MACE-MPA-0 (machine-learned potential) run on YInO3 (Pnma, No. 62) finished: VRH shear modulus G = 55.88 GPa, VRH Young's modulus = 148.8 GPa, Hill-averaged Poisson ratio = 0.332, longitudinal sound velocity vl (polycrystalline) = 5.963 km s⁻¹, vt (polycrystal) = 2.994 km s⁻¹, Debye temperature from elastic constants = 420.8 K
PET-OMAD-S (machine-learned potential) run on Pb5CdS6 (C2/m, No. 12) finished: VRH shear modulus G = 23.64 GPa, VRH Young's modulus = 62.18 GPa, Hill-averaged Poisson ratio = 0.315, longitudinal sound velocity vl (polycrystalline) = 3.416 km s⁻¹, vt (polycrystal) = 1.774 km s⁻¹, Debye temperature from elastic constants = 203.0 K
rVV10 run on ordered ZnSe0.5S0.25Te0.25 (Pm, No. 6) finished: VRH shear modulus G = 15.77 GPa, VRH Young's modulus = 39.36 GPa, maximum phonon frequency at Γ (simulation cell) = 270.2 cm-1, alloy formation enthalpy from the Pmm2 parent compounds Zn4Se3Te and Zn4S3Te = 2.470 meV per atom, Hill-averaged Poisson ratio = 0.248
PET-MAD-S 1.6 (machine-learned potential) run on LiHfIrGe (F-43m) finished: VRH shear modulus G = 55.81 GPa, VRH Young's modulus = 149.5 GPa, single-crystal elastic constant C11 = 193.8 GPa, single-crystal elastic constant C12 = 135.3 GPa, single-crystal elastic constant C44 = 85.84 GPa, Hill-averaged Poisson ratio = 0.339
MACE-MPA-0 (machine-learned potential) run on Ag2HgGeTe2Se2 (C2) finished: VRH shear modulus G = 11.10 GPa, VRH Young's modulus = 30.14 GPa, maximum phonon frequency at Γ (simulation cell) = 214.9 cm-1, Hill-averaged Poisson ratio = 0.357, longitudinal sound velocity vl (polycrystalline) = 2.851 km s⁻¹, vt (polycrystal) = 1.343 km s⁻¹
PET-OMAD-S (machine-learned potential) run on Ga2B2AsBi3 (C2, No. 5) finished: VRH shear modulus G = 34.91 GPa, VRH Young's modulus = 88.06 GPa, maximum phonon frequency at Γ (simulation cell) = 551.1 cm-1, alloy formation enthalpy from the I-42m parent compounds Ga4AsBi3 and B4AsBi3 = 45.52 meV per atom, Hill-averaged Poisson ratio = 0.261, longitudinal sound velocity vl (polycrystalline) = 3.740 km s⁻¹
r²SCAN run on CaO (P6_3/mmc, No. 194) finished: VRH shear modulus G = 35.90 GPa, VRH Young's modulus = 95.53 GPa, energy difference ΔE vs. the rock salt (B1) structure = 104.7 meV per atom, Hill-averaged Poisson ratio = 0.330; vs lab value: CaO (Fm-3m): shear modulus = 81 GPa, Young's modulus = 181 GPa (polycrystal, 273 K); CaO (rock salt, Fm-3m): Poisson's ratio = 0.218 (single crystal, 298 K, Hill average from single-crystal constants, ultrasonic pulse)
rVV10 run on CaMgRb2I6 (Pm, No. 6) finished: VRH shear modulus G = 6.51 GPa, VRH Young's modulus = 17.18 GPa, Hill-averaged Poisson ratio = 0.318, longitudinal sound velocity vl (polycrystalline) = 2.466 km s⁻¹, vt (polycrystal) = 1.273 km s⁻¹
PBEsol run on scheelite-type RbTcO4 finished: VRH shear modulus G = 9.47 GPa, VRH Young's modulus = 24.55 GPa, single-crystal elastic constant C11 = 31.36 GPa, single-crystal elastic constant C12 = 16.42 GPa, single-crystal elastic constant C13 = 14.41 GPa
MACE-MPA-0 (machine-learned potential) run on Hf3Sc5In (Imm2, No. 44) finished: VRH shear modulus G = 40.07 GPa, VRH Young's modulus = 100.4 GPa, maximum phonon frequency at Γ (simulation cell) = 194.9 cm-1, alloy formation enthalpy from the I4/mmm parent compounds Sc8In and Hf8In = 29.00 meV per atom, Hill-averaged Poisson ratio = 0.253, longitudinal sound velocity vl (polycrystalline) = 4.147 km s⁻¹
EAM (force field) run on Pt2CuAg5 (I4/mmm) finished: VRH shear modulus G = 49.25 GPa, VRH Young's modulus = 133.0 GPa, maximum phonon frequency at Γ (simulation cell) = 218.1 cm-1, alloy formation enthalpy from the Pm-3m parent compounds PtCu3 and PtAg3 = 30.48 meV per atom, Hill-averaged Poisson ratio = 0.350, longitudinal sound velocity vl (polycrystalline) = 4.004 km s⁻¹
MACE-MPA-0 (machine-learned potential) run on MgNi2Al (P63/mmc) finished: VRH shear modulus G = 52.68 GPa, VRH Young's modulus = 135.1 GPa, single-crystal elastic constant C11 = 191.7 GPa, single-crystal elastic constant C12 = 83.27 GPa, single-crystal elastic constant C13 = 62.72 GPa, single-crystal elastic constant C33 = 144.8 GPa
PET-OMat-S (machine-learned potential) run on Zr3Zn (Pmmm, No. 47) finished: VRH shear modulus G = 26.00 GPa, VRH Young's modulus = 70.78 GPa, Hill-averaged Poisson ratio = 0.361, longitudinal sound velocity vl (polycrystalline) = 4.209 km s⁻¹, vt (polycrystal) = 1.962 km s⁻¹, Debye temperature from elastic constants = 239.0 K
EAM (force field) run on Ta2FeCoPd4 (Cmmm, No. 65) (remark: doubtful: it relaxed to a cell whose proportions differ from the given one's by over 8%) finished: VRH shear modulus G = 46.21 GPa, VRH Young's modulus = 129.7 GPa, Hill-averaged Poisson ratio = 0.403, longitudinal sound velocity vl (polycrystalline) = 4.726 km s⁻¹, vt (polycrystal) = 1.901 km s⁻¹, Debye temperature from elastic constants = 262.0 K
PET-MAD-S 1.6 (machine-learned potential) run on LaTlS2 (R-3m, No. 166) finished: VRH shear modulus G = 18.61 GPa, VRH Young's modulus = 48.44 GPa, single-crystal elastic constant C11 = 74.51 GPa, single-crystal elastic constant C12 = 30.55 GPa, single-crystal elastic constant C13 = 28.54 GPa, single-crystal elastic constant C33 = 50.17 GPa
PET-OMat-S (machine-learned potential) run on CsLi2AsBr6 (R-3) finished: VRH shear modulus G = 5.70 GPa, VRH Young's modulus = 14.65 GPa, single-crystal elastic constant C11 = 25.81 GPa, single-crystal elastic constant C12 = 8.23 GPa, single-crystal elastic constant C13 = 4.91 GPa, single-crystal elastic constant C33 = 17.61 GPa